Within r²SCAN, beta-B2O3 [Cmc21] is found to have a volume of 7 Å³ per atom. As measured, B2O3 (P3121) has a volume of 9.05 Å³/atom (diffraction).